Calculated properties

Compound, Symmetry, System, Functional, Remark, Result, expt.
Mg2Cd4Se3Te3, P3m1, -0.8% uniaxial strain along [11-20], PBEsol, -, electron effective mass 0.09 electron masses, -
CdCs2S2O6, "R-3m, no. 166", at 1.5 GPa, PBEsol, -, lattice constant a 5.599 Å; lattice constant c 20.32 Å; density 4.861 g/cm³; mean distance to the nearest neighbour 1.894 Å; shortest distance from O to its first shell of neighbours 1.551 Å; longest distance from O to its first shell of neighbours 1.551 Å, -
ordered GaP0.875As0.125, "R3, no. 146", -1% biaxial strain in the (0001) plane, GFN1-xTB (tight binding), -, volume 20.8 Å³ per atom, -
ordered Sn0.5Si0.5O2, "Cmmm, no. 65", "+2.4% biaxial strain in the (001) plane, other dimensions held", PET-OMAD-S (machine-learned potential), -, "energy relative to the unstrained cell 16.92 meV/atom; mean in-plane stress, positive in tension 10.57 GPa", -
Sb2PClI2, "Pmc21, no. 26", -, LDA, -, volume 28.9 Å³ per atom, -
delta-GaSe, "P63mc, no. 186", -, HSE06@PBE, -, theoretical smallest direct gap 1.514 eV, "GaSe (P63mc): band gap = 3.5 eV (film, 1 layer, 77 K, scanning tunnelling spectroscopy)"
cubic PbCsBr3, -, -, r²SCAN, -, theoretical smallest direct gap 1.886 eV, -
GeSiO4, Cmmm, +1.6% uniaxial strain along [100], GLLB-SC, -, hole mass (harmonic mean over directions) 1.468 m_e, -
ordered NbAs0.5P0.5, "Imm2, no. 44", +0.8% biaxial strain in the (001) plane, vdW-DF-C09, -, "energy relative to the unstrained cell 2.201 meV/atom; mean in-plane stress, positive in tension 2.716 GPa", -
Pd2BaP2, "P4/mmm, no. 123", -, r²SCAN, -, density 6.552 g/cm³; mean distance to the nearest neighbour 2.617 Å; lattice constant a 4.274 Å; lattice constant c 5.719 Å; mean distance from the P site to its 5 nearest neighbours 2.430 Å, "a = 4.256, c = 5.647 Å (CeMg2Si2 type, powder)"
W2NCl8, "P-1, no. 2", -1% biaxial strain in the (001) plane, rev-vdW-DF2, -, volume 23.9 Å³ per atom, -
hexagonal CrSi2, -, -1.2% uniaxial strain along [0001], optB88-vdW, -, electron effective mass 0.88 electron masses, "unstrained CrSi2 (C40, P6222): electron mass = 7 m_e (density-of-states, approximate)"
galena (PbS), Fm-3m, +0.8% uniaxial strain along [001], GLLB-SC, -, hole mass (harmonic mean over directions) 0.175 m_e, unstrained PbS (Fm-3m): hole mass = 0.1 m_e (approximate)
NiAg, P-6m2, -, LDA, -, density of states at the Fermi level 0.888 states/eV per atom; mean Fermi velocity 3.277 10⁵ m/s, -
Cu2SrS2, "I4/mmm, no. 139", -, AM05, -, bulk modulus 78 GPa, -
InYN2, "R-3m, no. 166", -, PET-MAD-S 1.6 (machine-learned potential), -, bulk modulus 185 GPa, -
Co7Cu, "P4/mmm, no. 123", -, LDA, -, magnetic moment 1.38 μB per atom, -
ordered Cd0.25Zn0.75O, "P3m1, no. 156", "+1.5% biaxial strain in the (0001) plane, other dimensions held", MACE-MPA-0 (machine-learned potential), -, "energy relative to the unstrained cell 4.507 meV/atom; mean in-plane stress, positive in tension 3.471 GPa", -
VN, "P63/mmc, no. 194", -3% biaxial strain in the (0001) plane, PBEsol, -, volume 8.0 Å³ per atom, "unstrained VN (Fm-3m): volume = 8.82 Å³/atom (293 K, diffraction)"
ZnSc2SiO6, I4/m, -, r²SCAN+D3(BJ), -, formation energy -2.90 eV per atom, -
MnCdSe2, "Pm, no. 6", -, PBEsol, -, largest spin moment on one atom 4.039 μB, -
Ge5SiN8, F-43m, -1% biaxial strain in the (001) plane, HSE06@PBE, -, theoretical smallest direct gap 2.979 eV, -
CoFeMn2V2Ti2, "P4mm, no. 99", -1% uniaxial strain along [001], PBEsol, -, volume 11.9 Å³ per atom, -
rock-salt SnS, -, +1% biaxial strain in the (001) plane, PBEsol, -, volume 24.0 Å³ per atom, unstrained SnS (Fm-3m): volume = 24.39 Å³/atom (diffraction)
YMnO3, R3, -, revPBE, not the ground state, largest spin moment on one atom 4.107 μB, "YMnO3 (hexagonal ferroelectric, P63cm): ordered moment = 3.09 μB (for Mn, 1.5 K, neutron powder diffraction)"
SnPb3Se4, "Cmmm, no. 65", -, PET-OMat-S (machine-learned potential), -, bulk modulus 44 GPa, -
AlInYAs3, "I4mm, no. 107", -, PBE, -, formation energy -0.52 eV per atom, -
InGaSe2, P4/mmm, +4.5% biaxial strain in the (001) plane, PBEsol, -, strain normal to the (001) plane -3.246 %, -
SnTi2BaS6, "P4/mmm, no. 123", -, PBEsol, -, volume 21.0 Å³ per atom, -
Al3As2Sb, "P3m1, no. 156", -, PBEsol, -, hole mass (harmonic mean over directions) 0.229 m_e, -
BiNi2Sb, "P-6m2, no. 187", -, PBE, -, formation energy -0.13 eV per atom, -
ordered Mg0.5Zn0.5O, "R3m, no. 160", +2.4% biaxial strain in the (0001) plane, PBEsol+D3(BJ), doubtful, hole mass (harmonic mean over directions) 0.675 m_e, -